Calculated properties

Sr2CuSIF2 in P4/nmm by r²SCAN → magnetization M 0.00 μ_B/atom
Na3Ba4SiO in I4/mcm, #140 by r2SCAN+rVV10 → maximum local moment m_max 0.04 μB, net magnetization 0.03 T, Fermi-level spin polarization magnitude 16 %
olivine-type Ca2GeO4 by r²SCAN → V/N 14.4 Å^3/atom [experimental value: volume 14.46 Å³/atom (295 K, diffraction)]
KLa4Zn2GeAsO5 in P21/m, #11 by HSE06 → calculated minimum vertical gap between the valence and conduction bands 1.04 eV
BiF5 in Cmc21, #36 by HSE06+D3 → calculated bandgap energy 3.09 eV
Sr3As4Te4 in Pmn21, #31 by r2SCAN+rVV10 → density 5.03 g cm⁻³, cohesion energy 3.62 eV per atom
ordered Mg0.75Hg0.25Se0.75S0.25 in R3m, #160 by r2SCAN+rVV10 → magnetization M 0.00 μ_B/atom
AlSiAsO6 in P42nm, #102 by r2SCAN+rVV10 → magnetization M 0.00 μ_B/atom
SrMgSn2O6 in R-3, #148 by r2SCAN+rVV10 → magnetization M 0.00 μ_B/atom
Ba3BiO5 in C2/m, #12, neutral point defect V_Ba, at the Ba-rich extreme by r2SCAN+rVV10 → defect formation energy 4.85 eV
SnGe15Si8 in P-42m, (001) surface by r²SCAN → surface energy per unit area 1.03 J/m^2
MgV2O6 in P-3, #147 by r2SCANh → calculated minimum vertical gap between the valence and conduction bands 3.88 eV, density 4.00 g cm⁻³, signed distance to the hull of all other phases (positive above) 37 meV per atom